formula	symmetry	system	functional	result	experiment
Al2NiO4	I4_1/amd	indium-on-aluminum substitution, site fraction 1/8	PBEsol	lattice constant a 5.787 Å; lattice constant c 8.146 Å; mean distance from the doped site to its 6 nearest neighbours 2.139 Å; change in volume per atom 3.768 %	-
ordered GaP0.25As0.75	P-4m2	nitrogen-on-phosphorus substitution, site fraction 1/4	r²SCAN+D4	calculated widest gap near the Fermi level 0.579 eV; calculated gap between filled and empty levels 0.579 eV	GaP0.25As0.75 (alloy, F-43m): band gap 1.72 eV (film, photoluminescence)